{"formula": "tetragonal NiCoSi4", "sg": "P4/mmm, tetragonal", "case": "1:1 superlattice", "xc": "rSCAN", "theoretical E_gap [eV]": 0.0}
{"formula": "HfSe2", "case": "free-standing 2D crystal, parallel-stacked bilayer with Se directly above non-interfacial Se", "xc": "HSE06+D3(BJ)-ATM", "theoretical E_gap [eV]": 1.1}
{"formula": "monoclinic CdPb3Te4", "sg": "C2/m, monoclinic", "xc": "HSE06@PBE", "theoretical E_gap [eV]": 0.7}
{"formula": "Al3Ga3As2Sb4", "sg": "Pc", "case": "2 + 2 superlattice", "xc": "PBE+D3", "theoretical E_gap [eV]": 0.0}
{"formula": "SiS2-type BeBr2", "xc": "HSE06@PBE", "theoretical E_gap [eV]": 6.5}
{"formula": "MgZnSi2N4", "sg": "P3m1", "case": "2 + 2 superlattice", "xc": "HSE06@PBE", "theoretical E_gap [eV]": 2.1}
{"formula": "cubic Cs2Se", "sg": "Fm-3m, cubic", "xc": "HSE", "theoretical E_gap [eV]": 2.8}
{"formula": "monoclinic W4S4Se3Te", "sg": "Pm, monoclinic", "xc": "HSE06@PBE", "theoretical E_gap [eV]": 1.2}
{"formula": "MgLaScO4", "sg": "I4mm", "case": "1 + 1 superlattice", "xc": "GGA-PBEsol", "theoretical E_gap [eV]": 2.7}
{"formula": "HfTe2", "case": "free-standing 2D crystal, parallel-stacked bilayer with Te directly above non-interfacial Te", "xc": "DFT-LDA", "theoretical E_gap [eV]": 0.0}
{"formula": "SnBiSbTe4", "case": "sheet, two layers, turned 180°, Te over Bi", "xc": "optB88-vdW", "theoretical E_gap [eV]": 0.5}
{"formula": "trigonal ZnMgS2", "sg": "P3m1, trigonal", "xc": "GGA-PBE", "theoretical E_gap [eV]": 2.5}
{"formula": "TiWO4", "sg": "Cmmm", "case": "1 + 1 superlattice", "xc": "PBE+D3(BJ)-ATM", "theoretical E_gap [eV]": 0.0}
{"formula": "MoS2", "case": "sheet", "xc": "LDA+SOC", "theoretical E_gap [eV]": 1.7}
{"formula": "trigonal SnVS4", "sg": "P-3m1, trigonal", "xc": "RPBE", "theoretical E_gap [eV]": 0.0}
{"formula": "InGaSb2", "sg": "C222", "xc": "rSCAN", "theoretical E_gap [eV]": 0.0, "measured": "Ga0.5In0.5Sb (alloy, F-43m): band gap 0.43 eV"}
{"formula": "monoclinic PbCdK2PSb", "sg": "Pm, monoclinic", "case": "1:1 superlattice", "xc": "HSE06@PBE", "theoretical E_gap [eV]": 0.5}
{"formula": "BiSbSe2Te", "case": "free-standing 2D crystal, double layer, interlayer rotation 180°, Se at the Te top site", "xc": "DFT-LDA", "theoretical E_gap [eV]": 0.5}
{"formula": "wurtzite GaP", "xc": "HSE", "theoretical E_gap [eV]": 2.1, "measured": "GaP (P63mc): band gap 2.19 eV (nanostructure, film, 10 K, photoluminescence excitation)"}
{"formula": "tetragonal Zn4SSe2Te", "sg": "I-42m, tetragonal", "xc": "HSE06@PBE", "theoretical E_gap [eV]": 2.1}
{"formula": "hexagonal SnSiC2", "sg": "P63mc, hexagonal", "xc": "GGA-PBE", "theoretical E_gap [eV]": 1.1}
{"formula": "BiSbTe3", "case": "free-standing 2D crystal, bilayer, parallel stacking, Te over Te", "xc": "HSE06@PBE", "theoretical E_gap [eV]": 1.0}
{"formula": "trigonal Zn2SeS", "sg": "P3m1, trigonal", "case": "2:2 superlattice", "xc": "r²SCAN", "theoretical E_gap [eV]": 1.9}
{"formula": "CdCl2", "case": "free-standing 2D crystal, parallel-stacked bilayer with Cl directly above non-interfacial Cl", "xc": "PBE+D3(BJ)", "theoretical E_gap [eV]": 3.8}
{"formula": "BiSbSe3", "case": "free-standing 2D crystal, double layer, interlayer rotation 180°, Se at the Sb top site", "xc": "r2SCAN+rVV10", "theoretical E_gap [eV]": 0.6}
{"formula": "monoclinic MoNbSe4", "sg": "Cm, monoclinic", "xc": "PBE+D3(BJ)", "theoretical E_gap [eV]": 0.0}
{"formula": "In2SeS", "case": "free-standing 2D crystal, double layer, interlayer rotation 180°, Se at the In top site", "xc": "DFT-LDA", "theoretical E_gap [eV]": 1.0}
{"formula": "trigonal Cd4TeSSe2", "sg": "P3m1, trigonal", "case": "1:1 superlattice", "xc": "WC", "theoretical E_gap [eV]": 0.0}
{"formula": "GeC", "case": "free-standing 2D crystal, bilayer, 180° twist, C above a hollow site", "xc": "GGA-PBEsol", "theoretical E_gap [eV]": 1.1}
{"formula": "Bi2Te3", "case": "free-standing 2D crystal, double layer, interlayer rotation 180°, Te–Te eclipsed across the interface", "xc": "HSEsol", "theoretical E_gap [eV]": 1.2}
{"formula": "orthorhombic LaTeCl", "sg": "Pnma, orthorhombic", "xc": "GW (G0W0@PBE)", "theoretical E_gap [eV]": 1.8}
{"formula": "trigonal InAlCu2Co2", "sg": "P3m1, trigonal", "case": "2:2 superlattice", "xc": "GGA-PBEsol", "theoretical E_gap [eV]": 0.0}